| Crystal | Space group | System | Theory | Remark | Result | observed |
|---|---|---|---|---|---|---|
| TiMoCN | R3m | - | DFT-LDA | - | density of states within about 0.2 eV of the Fermi level 0.383 states/eV per atom; mean Fermi velocity 5.392 10⁵ m/s | - |
| fcc palladium | - | - | DFT (PBEsol) | - | density of states within about 0.2 eV of the Fermi level 2.123 states/eV per atom; mean Fermi velocity 2.946 10⁵ m/s; shear modulus (Hill average) 54.46 GPa; Young's modulus (Hill average) 150.1 GPa; elastic constant C11 246.6 GPa; elastic constant C12 184.2 GPa | shear modulus = 44 GPa (ultrasonic pulse-echo overlap), Young's modulus = 112 GPa, C11 = 222.13 GPa (single crystal, 293 K, ultrasonic), C12 = 177.1 GPa (single crystal, 293 K, ultrasonic) |
| CoPbH3 | Cmcm | at 3 GPa | rVV10 | - | density of states within about 0.2 eV of the Fermi level 0.420 states/eV per atom | - |
| ordered Cu3Sn0.5Si0.5 | Pmm2 | +1.2% uniaxial strain along [010] | DFT (PBEsol) | - | density of states within about 0.2 eV of the Fermi level 0.241 states/eV per atom; energy relative to the unstrained cell 0.446 meV/atom; uniaxial stress, positive in tension 1.015 GPa | - |
| LuTiO2S | P4/mmm | on the lattice of PrTiO2S | DFT (PBE) | - | density of states within about 0.2 eV of the Fermi level 0.384 states/eV per atom | - |
| TiCu | R-3m | - | DFT-LDA | - | density of states within about 0.2 eV of the Fermi level 1.110 states/eV per atom; mean Fermi velocity 3.467 10⁵ m/s | - |
| In2BAs3 | P3m1 | +0.5% uniaxial strain along [0001] | DFT (PBE) | - | density of states within about 0.2 eV of the Fermi level 0.066 states/eV per atom | - |
| KBi2 | Fd-3m | +2.4% biaxial strain in the (001) plane | rSCAN | doubtful | density of states within about 0.2 eV of the Fermi level 0.583 states/eV per atom | - |
| Ru2PtNi | P4/mmm | - | DFT (PBEsol) | - | density of states within about 0.2 eV of the Fermi level 1.648 states/eV per atom; mean Fermi velocity 3.004 10⁵ m/s; shear modulus (Hill average) 140.4 GPa; Young's modulus (Hill average) 364.4 GPa; elastic constant C11 459.2 GPa; elastic constant C12 203.1 GPa | - |
| Zr2SSe3 | P3m1 | - | PBE+D3(BJ) | doubtful | density of states within about 0.2 eV of the Fermi level 0.208 states/eV per atom | - |
| Mn4GaAlB4 | C2/m | - | WC | - | density of states within about 0.2 eV of the Fermi level 0.574 states/eV per atom; spin polarisation near the Fermi level 33.01 %; largest spin moment on one atom 0.418 μB | - |
| Co3Mn2S2 | R-3m | -4.5% biaxial strain in the (0001) plane, other dimensions held | DFT (PBE) | - | density of states within about 0.2 eV of the Fermi level 0.685 states/eV per atom; spin polarisation near the Fermi level 67.71 %; largest spin moment on one atom 3.337 μB | - |
| WAl | Cmmm | - | DFT (PBE) | - | density of states within about 0.2 eV of the Fermi level 0.484 states/eV per atom; mean Fermi velocity 6.879 10⁵ m/s | - |
| CoNi2GeAl2 | P4mm | +1.2% uniaxial strain along [110] | DFT (PBE) | - | density of states within about 0.2 eV of the Fermi level 0.508 states/eV per atom; spin polarisation near the Fermi level -8.46 %; largest spin moment on one atom 0.627 μB; energy relative to the unstrained cell 0.881 meV/atom; uniaxial stress, positive in tension 1.886 GPa | - |
| cubic zirconium nitride | - | - | LDA+SOC | - | density of states within about 0.2 eV of the Fermi level 0.330 states/eV per atom; mean Fermi velocity 10.23 10⁵ m/s | - |
| Ti5C2N3 | C2/m | - | DFT (PBE) | - | density of states within about 0.2 eV of the Fermi level 0.351 states/eV per atom | - |
| FeCoNi2 | Pmmm | - | revPBE | - | density of states within about 0.2 eV of the Fermi level 0.801 states/eV per atom; mean Fermi velocity 3.087 10⁵ m/s; spin polarisation near the Fermi level -61.94 %; largest spin moment on one atom 2.670 μB | - |
| PtCu3 | R-3m | - | DFT (PBEsol) | - | density of states within about 0.2 eV of the Fermi level 0.334 states/eV per atom; mean Fermi velocity 8.668 10⁵ m/s; Drude plasma energy (mean over directions) 7.341 eV; Drude plasma energy (in the basal plane) 7.774 eV; Drude plasma energy (along c) 6.388 eV; resistivity times mean free path, ρλ (mean over directions) 8.162 10⁻¹⁶ Ω m² | - |
| MnFePt6 | Fm-3m | - | PW91 | doubtful | density of states within about 0.2 eV of the Fermi level 0.903 states/eV per atom | - |
| NiAs-type PtBi | P63/mmc | - | revPBE+SOC | - | density of states within about 0.2 eV of the Fermi level 0.479 states/eV per atom; mean Fermi velocity 8.160 10⁵ m/s | - |
| Ga3N2Sb | P3m1 | - | rev-vdW-DF2 | doubtful: the k-mesh, or the interpolation on it, may be too coarse | density of states within about 0.2 eV of the Fermi level 0.187 states/eV per atom | - |
| AlCo | Pm-3m | on the lattice of HfCo | DFT (PBE) | doubtful | density of states within about 0.2 eV of the Fermi level 0.826 states/eV per atom; spin polarisation near the Fermi level 17.55 % | - |
| NaGa4 | I4/mmm | -1.2% biaxial strain in the (001) plane | DFT (PBEsol) | - | density of states within about 0.2 eV of the Fermi level 0.201 states/eV per atom; energy relative to the unstrained cell 1.832 meV/atom; mean in-plane stress, positive in tension -1.285 GPa | - |
| Zr2SeTe3 | P3m1 | +4.5% shear strain between [11-20] and [0001] | PBE+D2 | - | density of states within about 0.2 eV of the Fermi level 0.301 states/eV per atom | - |
| K2AgBiSb2 | P-4m2 | - | DFT (PBEsol) | doubtful | density of states within about 0.2 eV of the Fermi level 0.145 states/eV per atom | - |
| ReSSe | P63mc | at 3 GPa | r2SCAN meta-GGA | doubtful: the k-mesh, or the interpolation on it, may be too coarse | density of states within about 0.2 eV of the Fermi level 0.673 states/eV per atom | - |
| LiTi3O4 | Cmmm | at 5 GPa | DFT-LDA | - | density of states within about 0.2 eV of the Fermi level 0.423 states/eV per atom | - |
| FeOsBi2I2 | P2/m | - | DFT (PBE) | - | density of states within about 0.2 eV of the Fermi level 0.660 states/eV per atom; spin polarisation near the Fermi level -4.30 %; largest spin moment on one atom 0.974 μB | - |
| Mn | Im-3m | - | r2SCAN meta-GGA | not the ground state | density of states within about 0.2 eV of the Fermi level 1.567 states/eV per atom; mean Fermi velocity 3.834 10⁵ m/s; spin polarisation near the Fermi level -10.75 %; largest spin moment on one atom 2.543 μB | Mn (γ): ordered moment = 2.3 μB (for Mn, antiferromagnetic state) |
| Ge5Sn | I-4m2 | - | r2SCAN meta-GGA | - | density of states within about 0.2 eV of the Fermi level 0.017 states/eV per atom | - |
| niobium monoxide | Pm-3m | - | DFT (PBEsol) | - | density of states within about 0.2 eV of the Fermi level 0.373 states/eV per atom | - |
| AlCNi3 | Pm-3m | +1.5% uniaxial strain along [110] | DFT-LDA | - | density of states within about 0.2 eV of the Fermi level 0.416 states/eV per atom | - |